First-principles data

ZnSrOTe (#186) was studied in AM05, where its volume equals 23.2 Å³/atom.
VOCl (Pmmn) was studied in rVV10, where its volume equals 16.4 Å³/atom. Experiment gives VOCl (Pmmn) a volume of 16.44 Å³/atom (diffraction).